compound  symmetry  system  functional  remark  result  experiment
ordered Mg0.5Zn1.5Pd  P6/mmm  -  HSEsol  -  incompressibility 111 GPa  -
Ag2Cu  P6_3/mmc  -  DFT-r2SCAN  -  ρ 9.976 g/cc; mean nearest-neighbour (NN) spacing 2.707 Å; a 2.813 Å; c 13.56 Å; average distance from the Ag site to its 12 nearest neighbors 2.818 Å  -
ScPd2In2  P-3m1  -  DFT-HSE06  -  lowest optical-branch frequency at the BZ center (negative for an imaginary mode) 98.42 1/cm  -
La2Ag2SiGa  P3m1  -  DFT-PBEsol  without LO-TO splitting  highest optical phonon frequency at Γ 262 1/cm  -
NaBaZr2O6  P4/mmm  -  BEEF-vdW  -  volume per atom 14.9 A^3/atom  -
Y2ZnIn  Amm2  -  r²SCAN+SOC  -  DOS within ~0.2 eV of EF 0.863 states/eV per atom; mean carrier speed at the Fermi energy 3.145 10⁵ m/s  -
In2B2P3Sb  R3m  -  PET-OMAD-S (machine-learned potential)  without LO-TO splitting  highest optical phonon frequency at Γ 723 1/cm  -
BaScAu2  P4/mmm  -  PET-OMat-S (machine-learned potential)  -  lowest optical-branch frequency at the BZ center (negative for an imaginary mode) 57.42 1/cm  -
MgCdPd3Si  R3m  +0.8% uniaxial strain along [1-100]  MACE-MPA-0 (machine-learned potential)  -  volume per atom 16.6 A^3/atom  -
Ba2Ag2Bi2Se5S  Pm  -  SCAN+rVV10  doubtful: it includes the strain energy of another functional's geometry  ΔHf -0.96 eV/atom  -
AgCdI3  C2/m  -  DD-RSH-CAM  -  calculated band gap 3.56 eV  -
Sc2PdZn  Immm  -  DFT-PBEsol  -  DOS within ~0.4 eV of EF 0.737 states/eV per atom  -
Cd2Al2O5  Ima2  -  DFT-HSE06  doubtful: it includes the strain energy of another functional's geometry  ΔHf -2.16 eV/atom  -
VZrPtS6  P3m1  on the lattice of HfZrPtS6  DFT (LDA)  -  calculated band gap 0.00 eV  -
Ba4CuAuO4Cl2  C2/m  -  DFT-PBEsol  -  εs 9.1  -
KCuF2  I-42d  -  DFT-HSE06  -  ΔHf -1.91 eV/atom  -
NbSi  P2_13  -  DFT-PBEsol  -  ΔHf -0.54 eV/atom  -
SrCaAu2Zn  Imm2  +2% uniaxial strain along [001], other dimensions held  r²SCAN-L  -  DOS within ~0.2 eV of EF 0.456 states/eV per atom  -
MgZnCd5Te7  Cm  -  DFT-HSE06  -  a 32.78 Å; cell parameter along the b axis 4.588 Å; c 6.483 Å; ρ 5.367 g/cc; mean nearest-neighbour (NN) spacing 2.778 Å; conventional unit cell angle β 101.4 deg  -
Ni5AuSn6  R-3  at 12 GPa  DFT-HSE06  -  DOS within ~0.4 eV of EF 0.329 states/eV per atom  -
ZrRh3  Pm-3m  on the lattice of TiRh3  DFT-HSE06  without LO-TO splitting  highest optical phonon frequency at Γ 268 1/cm  -
AgAuTlBiCl6  R3  -  DFT-PBEsol  doubtful: the cell and its end members may not have kept one structure  mixing enthalpy with respect to R3 Ag2TlBiCl6 and R3 Au2TlBiCl6 6.892 meV per atom  -
Al4CO4  I-4  -  DFT-PBEsol  -  Debye temperature from elastic wave velocities 670.3 K  -
TaNb5C6  P-6  -  rSCAN  -  DOS within ~0.4 eV of EF 0.491 states/eV per atom  -
Ni3Sn  I4/mmm  -1% biaxial strain in the (110) plane  PET-MAD-S 1.6 (machine-learned potential)  -  lowest optical-branch frequency at the BZ center (negative for an imaginary mode) 156.2 1/cm  -
L12 Mn3Ge  -  -2.4% uniaxial strain along [001]  DFT-PBEsol  -  net magnetization 1.25 μB/atom  unstrained Mn3Ge (D0_22, I4/mmm): saturation moment per atom 0.23 μB (298 K, composition Mn3.4Ge)
rhombohedral LaAlO3  R-3c  -  DFT-r2SCAN  -  lowest optical-branch frequency at the BZ center (negative for an imaginary mode) 32.57 1/cm; orientationally averaged electronic relative permittivity εr,∞ 4.399; directionally averaged long-wavelength refractive index 2.097; ne − no -0.012  electronic permittivity 4.51 (perovskite, single crystal, FTIR reflectivity with factorized TO-LO fit), refractive index 2 (at 1240 nm, spectroscopic ellipsometry)
Pd7Cu  Fm-3m  -  DFT-PBEsol  -  polycrystalline longitudinal elastic wave velocity vl 4.854 km/s; transverse sound velocity vt of the polycrystalline aggregate 2.225 km/s; Debye temperature from elastic wave velocities 308.2 K  -
Sn4Ge2Si3C3  P1  -  GAM  -  DOS within ~0.4 eV of EF 0.102 states/eV per atom; mixing enthalpy with respect to R3m Ge2SiC and R3m Sn2SiC 20.64 meV per atom  -
PdCo8  I4/mmm  +3% biaxial strain in the (001) plane, other dimensions held  MEAM (force field)  without LO-TO splitting  highest optical phonon frequency at Γ 268 1/cm  -
Pd2In3  P-3m1  -  DFT-r2SCAN  -  ρ 9.268 g/cc; mean nearest-neighbour (NN) spacing 2.756 Å; maximum first-shell bond length around indium 3.289 Å  -
Sc2GeS  R-3m  -  DFT-PBEsol  -  lowest optical-branch frequency at the BZ center (negative for an imaginary mode) 189.6 1/cm; basal-plane ρe-ph at 300 K 30.67 μΩ-cm; phonon-limited electrical resistivity ρc at 300 K 45.02 μΩ-cm; electron-phonon coupling strength λ 0.258; electronic MFP λe (T = 300 K) 8.581 nm  -